Calculated properties

According to PBEsol+D3, B3As2Sb (I-4m2) (strained +4.5% in shear between [001] and [110]) has a calculated lowest direct bandgap of 0.892 eV.
According to r2SCAN+D3(BJ)-ATM+SOC, Zn5S4Te (P3m1) (-3% uniaxial strain along [1-100], other dimensions held) has a calculated lowest direct bandgap of 0.288 eV.
According to r2SCAN+rVV10, zinc metaborate (C2/c) has a calculated lowest direct bandgap of 5.484 eV.
At the HSE level, Cd3Zn3SeTe5 (P3m1) (1.5 GPa) shows a calculated lowest direct bandgap of 1.190 eV.
According to HSE, IrAsTe (Pmn21) (ε_biax = -1% in the (100) plane) has a calculated lowest direct bandgap of 2.045 eV, an elastic strain energy of 3.911 meV/atom and a mean in-plane stress σ_∥ (positive = tensile) of -3.150 GPa.
At the HSE level, NaCaLaF6 (P3) (ε_biax = -1% in the (0001) plane) shows a calculated lowest direct bandgap of 9.750 eV.
According to HSEsol, zirconium diselenide (R-3m) has a calculated lowest direct bandgap of 1.788 eV. Experiment gives ZrSe2 (P-3m1) a smallest direct gap of 1.61 eV.
According to HSE, MgPb3S2Se2 (R-3m) has a calculated lowest direct bandgap of 1.096 eV and a hole effective mass (harmonic mean over directions) of 0.205 m_e.